{"formula": "AgCuCa3 (001)", "sg": "P21/m", "xc": "r²SCAN", "work function [eV]": 2.77}
{"formula": "V47HfN24", "sg": "Cm", "xc": "r²SCAN", "shear modulus [GPa]": 150, "Young's modulus [GPa]": 382}
{"formula": "HgMgTe2", "sg": "I-42d", "xc": "r²SCAN+rVV10", "density [g/cm³]": 5.86, "energy above competing phases [meV/atom]": 15, "cohesive energy [eV/atom]": 2.47}
{"formula": "Zn2Si2AsP3", "sg": "C2", "xc": "r²SCAN+rVV10, averaged at 300 K", "mean hole mass [mₑ]": 0.40}
{"formula": "GaTa2 (101)", "sg": "I4/mcm", "xc": "r²SCAN", "surface energy [J/m2]": 2.64}
{"formula": "BaSb2Se4", "sg": "P21/c", "xc": "r²SCAN+rVV10", "shear modulus [GPa]": 15, "Young's modulus [GPa]": 39}
{"formula": "TiSrGeO5", "sg": "P21/c", "xc": "r²SCAN+rVV10", "density [g/cm³]": 4.73, "energy above competing phases [meV/atom]": 3, "cohesive energy [eV/atom]": 6.06}
{"formula": "Er5Ge3C", "sg": "P63/mcm", "xc": "r²SCAN", "energy of formation [eV/atom]": -0.89}
{"formula": "Ti2CrLiN4", "sg": "Imma", "case": "neutral N vacancy defect (Vac(N)), μ_N at the N-rich limit", "xc": "GGA-PBEsol", "defect formation energy [eV]": 0.81}
{"formula": "In3Hg2Ag3Te8", "sg": "P-4", "case": "interstitial Br (Br(i))", "xc": "a hydrogen-like model (on r²SCAN+rVV10's band mass)", "remark": "a hydrogen-like estimate", "defect's donor level, below the conduction-band bottom [eV]": 0.01, "defect's deepest level, from the nearer band edge [eV]": 0.01}
{"formula": "CoHf3 (010)", "sg": "Cmcm", "xc": "r²SCAN", "work function [eV]": 3.94}
{"formula": "Co2TaGa", "sg": "Fm-3m", "case": "(211) surface", "xc": "r²SCAN", "work function [eV]": 4.02}
{"formula": "V4SrO9", "sg": "P4/n", "xc": "r²SCAN+rVV10", "volume [Å³/atom]": 12.7, "expt.": "volume 13.19 Å³/atom (diffraction)"}
{"formula": "ScYSrTe4", "sg": "P2/m", "xc": "r²SCAN", "energy of formation [eV/atom]": -1.68}
{"formula": "ZnSrF4", "sg": "I41/a", "xc": "HSE", "computed least direct gap [eV]": 7.61}
{"formula": "Hf15OsGe16", "sg": "Cm", "case": "no spin", "xc": "r²SCAN", "energy of formation [eV/atom]": -0.58}
{"formula": "In2AsP", "sg": "P-4m2", "xc": "r²SCAN", "electronic permittivity by r2SCAN": 11.03}
{"formula": "In2Ca2O5", "sg": "Pnma", "xc": "HSE", "computed band gap [eV]": 2.71}
{"formula": "PtGeTe", "sg": "P213", "case": "(100) surface", "xc": "the study of adsorption in HSE06+D4 (starting from r²SCAN+rVV10's structures)", "adsorption energy of H by HSE06+D4 [eV]": -0.27}
{"formula": "L10 PdMn", "sg": "P4/mmm", "xc": "r²SCAN", "net moment [μB/atom]": 0.00}
{"formula": "Hf3PtN", "sg": "Cmcm", "case": "(011) surface", "xc": "r²SCAN", "surface energy [J/m2]": 2.17}
{"formula": "NiCoMg", "sg": "Imma", "xc": "r²SCAN", "net moment [μB/atom]": 0.69}
{"formula": "BeHgSe2", "sg": "I-42d", "xc": "HSE", "volume [Å³/atom]": 22.3}
{"formula": "MnLuO3", "sg": "Pnma", "xc": "r²SCAN+U", "density [g/cm³]": 8.38, "energy above competing phases [meV/atom]": 34}
{"formula": "Si2Te", "sg": "Cmcm", "xc": "r²SCAN+U+rVV10", "volume [Å³/atom]": 25.9}
{"formula": "Tb18RuOs35Si36", "sg": "C2", "xc": "r²SCAN", "density [g/cm³]": 11.75, "energy above competing phases [meV/atom]": 0, "states at Fermi level [per eV per atom]": 0.49}
{"formula": "GaP", "xc": "r²SCAN+rVV10", "mean electron mass [m_e]": 0.34, "expt.": "electron mass 0.35 m_e (298 K)"}
{"formula": "TlSe-type InTlS2", "xc": "r²SCAN", "shear modulus [GPa]": 13, "Young's modulus [GPa]": 34}
{"formula": "Mo5Ta6Ti", "sg": "Cmmm", "xc": "r²SCAN", "remark": "the magnetic order is undecided", "largest atomic moment [μB]": 0.33, "magnetisation [T]": 0.04, "size of the spin polarisation at Fermi level [%]": 1, "lead of parallel spins over the best other order [meV per magnetic atom]": 2}
{"formula": "HfTeO5", "sg": "Cc", "xc": "DD-r²SCANH with spin-orbit coupling", "excess of the least direct gap over the band gap by DD-r2SCANH [eV]": 0.04}
{"formula": "MgTl2Te2 (100)", "sg": "Ibam", "xc": "r²SCAN", "surface energy [J/m2]": 0.21}
{"formula": "Th2LiSi2", "sg": "P4/mbm", "xc": "r²SCAN", "net moment [μB/atom]": 0.00}